Measurements on Ru2LaP2 (I4/mmm) find a = 4.025, c = 10.662 Å (ThCr2Si2-type tetragonal, powder X-ray diffraction).
Task: estimate the r2SCAN meta-GGA result for Ru2LaP2 [#139].
Answer: unit-cell parameter a 4.026 angstrom, lattice parameter c 10.96 angstrom, crystallographic density Dx 7.536 g/cc, average nearest-neighbor distance 2.506 angstrom, shortest center-to-vertex distance in the Ru coordination polyhedron 2.317 angstrom and largest Ru–ligand distance in the first coordination shell 2.317 angstrom

Q: What does DFT (PBE) give for KTiAsCl2 [P-6m2]?
A: The unit-cell parameter a is 4.353 angstrom, the lattice parameter c is 8.620 angstrom, the crystallographic density Dx is 2.732 g/cc and the average nearest-neighbor distance is 2.604 angstrom.

Task: estimate the DFT (PBEsol) result for a sheet of MoTaS4.
Answer: unit-cell parameter a 3.232 angstrom, lattice constant b 5.607 angstrom, average nearest-neighbor distance 2.414 angstrom, z_max − z_min of the atomic positions 3.113 angstrom, shortest center-to-vertex distance in the S coordination polyhedron 2.410 angstrom and largest S–ligand distance in the first coordination shell 2.450 angstrom

Task: estimate the DFT-LDA result for Zr2HfO6 [#71].
Answer: unit-cell parameter a 3.548 angstrom, lattice constant b 5.018 angstrom, lattice parameter c 10.64 angstrom, crystallographic density Dx 8.009 g/cc, average nearest-neighbor distance 2.165 angstrom and shortest center-to-vertex distance in the Hf coordination polyhedron 2.160 angstrom

Q: What does DFT (PBE) give for MnCoAs2 [#31] (external pressure of 4 GPa)?
A: The unit-cell parameter a is 3.401 angstrom, the lattice constant b is 5.347 angstrom, the lattice parameter c is 5.916 angstrom, the crystallographic density Dx is 8.141 g/cc, the average nearest-neighbor distance is 2.326 angstrom and the shortest center-to-vertex distance in the Co coordination polyhedron is 2.333 angstrom.

Task: estimate the DFT (PBEsol) result for Ga2AgLiO4 [#156] (-1.2% strain applied along the [0001] axis).
Answer: unit-cell parameter a 3.137 angstrom, lattice parameter c 22.39 angstrom, crystallographic density Dx 5.539 g/cc, average nearest-neighbor distance 1.885 angstrom, shortest center-to-vertex distance in the Li coordination polyhedron 1.899 angstrom and largest Li–ligand distance in the first coordination shell 2.012 angstrom

In the lab, unstrained LiNiO2 (layered, R-3m) shows a density of 4.7 g/cm³. In the lab, unstrained LiNiO2 (rhombohedral CsCl2I type, R-3m) shows a = 2.88, c = 14.2 Å (X-ray diffraction).
Q: What does DFT (PBE) give for layered lithium nickelate [#166] (+0.75% (0001) biaxial strain)?
A: The unit-cell parameter a is 2.918 angstrom, the lattice parameter c is 14.13 angstrom, the crystallographic density Dx is 4.668 g/cc, the average nearest-neighbor distance is 2.019 angstrom, the shortest center-to-vertex distance in the O coordination polyhedron is 1.979 angstrom and the largest O–ligand distance in the first coordination shell is 2.138 angstrom.

Q: What does DFT (PBE) give for Co3Ho2Si10 [#127]?
A: The unit-cell parameter a is 8.320 angstrom and the lattice parameter c is 6.439 angstrom.

In the lab, GaSb (cubic, F-43m) shows a density of 5.61 g/cm³.
Task: estimate the DFT (PBE) result for wurtzite gallium antimonide [#186].
Answer: unit-cell parameter a 4.377 angstrom, lattice parameter c 7.215 angstrom, crystallographic density Dx 5.313 g/cc and average nearest-neighbor distance 2.686 angstrom

Experimentally, unstrained MnBaSb2 (D023, I4/mmm) has a = 4.53, c = 24.34 Å.
Task: estimate the DFT (PBE) result for MnBaSb2 [#139] (-1.2% (001) biaxial strain) (remark: not the ground state).
Answer: unit-cell parameter a 4.429 angstrom, lattice parameter c 24.94 angstrom, crystallographic density Dx 5.917 g/cc, average nearest-neighbor distance 3.055 angstrom, shortest center-to-vertex distance in the Mn coordination polyhedron 2.748 angstrom and largest Mn–ligand distance in the first coordination shell 2.748 angstrom

Q: What does DFT (PBE) give for Zn2GaSi [Fm-3m] (at 12 GPa)?
A: The unit-cell parameter a is 6.162 angstrom, the crystallographic density Dx is 6.488 g/cc, the average nearest-neighbor distance is 2.668 angstrom, the shortest center-to-vertex distance in the Zn coordination polyhedron is 2.668 angstrom, the largest Zn–ligand distance in the first coordination shell is 2.668 angstrom and the ΔV/V0 is -12.82 %.

In the lab, unstrained Ta5Si3 (I4/mcm) shows a density of 13.06 g/cm³ (X-ray). In the lab, unstrained Ta5Si3 (T1, tetragonal, I4/mcm) shows a = 9.88 Å.
Q: What does r2SCAN meta-GGA give for alpha-Ta5Si3 [I4/mcm] (-1% biaxial strain in the (110) plane)?
A: The unit-cell parameter a is 6.521 angstrom, the lattice parameter c is 11.75 angstrom, the crystallographic density Dx is 13.15 g/cc, the average nearest-neighbor distance is 2.546 angstrom, the shortest center-to-vertex distance in the Ta coordination polyhedron is 2.547 angstrom and the largest Ta–ligand distance in the first coordination shell is 3.188 angstrom.

Task: estimate the DFT (PBEsol) result for Hg2SeTe [P3m1] (+3% uniaxial strain along [11-20]).
Answer: unit-cell parameter a 4.449 angstrom, lattice parameter c 7.276 angstrom, crystallographic density Dx 7.913 g/cc, average nearest-neighbor distance 2.697 angstrom, shortest center-to-vertex distance in the Hg coordination polyhedron 2.659 angstrom and largest Hg–ligand distance in the first coordination shell 2.825 angstrom

Task: estimate the DFT (PBEsol) result for SnWS4 [#74] (-1% (001) biaxial strain).
Answer: unit-cell parameter a 6.584 angstrom, lattice constant b 7.482 angstrom, lattice parameter c 10.73 angstrom, crystallographic density Dx 5.416 g/cc, average nearest-neighbor distance 2.425 angstrom and shortest center-to-vertex distance in the S coordination polyhedron 2.366 angstrom

Task: estimate the DFT (PBE) result for TiWO4 [#14] (+2% strain applied along the [100] axis).
Answer: unit-cell parameter a 5.720 angstrom, lattice constant b 4.743 angstrom, lattice parameter c 5.662 angstrom, crystallographic density Dx 7.304 g/cc, average nearest-neighbor distance 1.994 angstrom and shortest center-to-vertex distance in the Ti coordination polyhedron 2.020 angstrom

Experimentally, CsPbCl3 (Pm-3m) has a = 5.605 Å (perovskite, high-temperature form, above 47 C) and a density of 4.168 g/cm³ (cubic perovskite, 323 K, X-ray).
Task: estimate the DFT (PBEsol) result for cubic cesium lead trichloride.
Answer: unit-cell parameter a 5.611 angstrom, crystallographic density Dx 4.197 g/cc, average nearest-neighbor distance 3.038 angstrom and minimum Pb–neighbor distance d_min 2.805 angstrom

In experiments on RbGeI3 (Pm-3m), a = 5.994 Å (diffraction).
Q: What does DFT (PBE) give for cubic rubidium germanium iodide?
A: The unit-cell parameter a is 5.984 angstrom, the crystallographic density Dx is 4.176 g/cc, the average nearest-neighbor distance is 3.240 angstrom, the shortest center-to-vertex distance in the Ge coordination polyhedron is 2.992 angstrom and the largest Ge–ligand distance in the first coordination shell is 2.992 angstrom.

Task: estimate the DFT (PBEsol) result for Sn3Si4C5Ge2 [Cm].
Answer: unit-cell parameter a 13.25 angstrom, lattice constant b 3.167 angstrom, lattice parameter c 10.06 angstrom, crystallographic density Dx 5.303 g/cc, average nearest-neighbor distance 2.037 angstrom and conventional unit-cell parameter β 91.96 degrees

Task: estimate the DFT-LDA result for InGa2As2Sb [P3m1].
Answer: unit-cell parameter a 4.178 angstrom, lattice parameter c 10.25 angstrom, crystallographic density Dx 5.636 g/cc, average nearest-neighbor distance 2.509 angstrom, shortest center-to-vertex distance in the As coordination polyhedron 2.421 angstrom and largest As–ligand distance in the first coordination shell 2.618 angstrom

Q: What does r2SCAN meta-GGA give for MoTiCN [#160]?
A: The unit-cell parameter a is 3.035 angstrom, the lattice parameter c is 15.09 angstrom, the crystallographic density Dx is 7.025 g/cc and the average nearest-neighbor distance is 2.124 angstrom.

Task: estimate the DFT (PBE) result for ordered Sr0.5Ca0.5AlO3 [#123] (+1.5% strain applied along the [001] axis).
Answer: unit-cell parameter a 5.349 angstrom, lattice parameter c 3.847 angstrom, crystallographic density Dx 4.189 g/cc, average nearest-neighbor distance 2.054 angstrom, shortest center-to-vertex distance in the O coordination polyhedron 1.891 angstrom and largest O–ligand distance in the first coordination shell 1.923 angstrom

Experimentally, NaSnP (P63mc) has a = 3.882, c = 11.68 Å (298 K, powder XRD).
Q: What does DFT (PBEsol) give for NaSnP [P63mc]?
A: The unit-cell parameter a is 3.868 angstrom, the lattice parameter c is 11.64 angstrom, the crystallographic density Dx is 3.803 g/cc and the average nearest-neighbor distance is 2.711 angstrom.

Task: estimate the DFT (PBEsol) result for AlGa2BP4 [#6] (-1.5% (001) biaxial strain).
Answer: unit-cell parameter a 6.009 angstrom, lattice constant b 3.599 angstrom, lattice parameter c 6.450 angstrom, crystallographic density Dx 3.585 g/cc, average nearest-neighbor distance 2.153 angstrom and shortest center-to-vertex distance in the Al coordination polyhedron 2.296 angstrom

Q: What does DFT (PBE) give for PrNiAs [P63/mmc]?
A: The unit-cell parameter a is 4.135 angstrom and the lattice parameter c is 16.35 angstrom.